Task: estimate the revTPSS result for PtHg2 (#123).
Answer: mean atomic volume 21.8 Å³/atom
Experimentally, it has a volume of 21.33 Å³/atom (diffraction).

Task: estimate the r²SCANh result for Sr2ZnSn2OS6 (#113).
Answer: mean atomic volume 24.9 Å³/atom

Task: estimate the PBE result for rutile MgF2 (P42/mnm).
Answer: mean atomic volume 11.4 Å³/atom
As measured, it has a volume of 10.73 Å³/atom (diffraction).

Q: What does PBE0 give for rock-salt niobium carbide (#225)?
A: The mean atomic volume is 11.0 Å³/atom.
Experiment gives it a volume of 11.16 Å³/atom (diffraction).

Task: estimate the vdW-DF-cx result for manganese tungstate (#13).
Answer: mean atomic volume 11.2 Å³/atom
Experimentally, it has a volume of 11.53 Å³/atom (diffraction).

Task: estimate the LAK result for fluorite cadmium fluoride.
Answer: length of lattice vector a 5.436 angstrom
Measurements on CdF2 (Fm-3m) find a = 5.393 Å (300 K).

Task: estimate the PBEsol result for Ba3Ho2P4S16 (#60).
Answer: heat of formation -1.22 eV per atom

Task: estimate the LDA result for TmIn3 (Pm-3m).
Answer: length of lattice vector a 4.473 angstrom
In the lab, it shows a = 4.561 Å (ordered Cu3Au type).

Task: estimate the revTPSS result for C14 TaFe2.
Answer: mean atomic volume 12.6 Å³/atom

Task: estimate the r²SCAN+rVV10 result for blythite (Mn5Si3O12) (remark: in the listed cell's axes, as a mean over any domains of the calculated I4_1/a structure).
Answer: C11 226 GPa, C12 137 GPa, C13 137 GPa, C33 226 GPa, C44 46.0 GPa and C66 46.0 GPa

Q: What does r²SCAN0 give for NaLuS2 (R-3m)?
A: The length of lattice vector a is 3.890 angstrom and the c-axis length is 19.799 angstrom.
Experimentally, it has a = 3.891 Å (X-ray diffraction).

Q: What does PBEsol give for cobalt triantimonide skutterudite?
A: The incompressibility is 97 GPa.
When it is measured, the bulk modulus is 81 GPa (skutterudite).

Task: estimate the AM05 result for Sc3CrO6 (#148).
Answer: length of lattice vector a 8.735 angstrom and c-axis length 10.162 angstrom
Experiment gives it a = 8.82, c = 10.22 Å.

Q: What does r²SCAN+D3 give for B2 HfCo (Pm-3m)?
A: The mean atomic volume is 15.7 Å³/atom.
When HfCo (Pm-3m) is measured, the volume is 15.84 Å³/atom (diffraction).

Q: What does r²SCANh give for Fe2BP3O12 (#176) (cell and ions relaxed in r2SCAN+U)?
A: The calculated E_g^dir is 3.61 eV.

Q: What does LAK give for HfRh3 (Pm-3m)?
A: The length of lattice vector a is 3.974 angstrom.
Experimentally, it has a = 3.911 Å (Cu3Au type).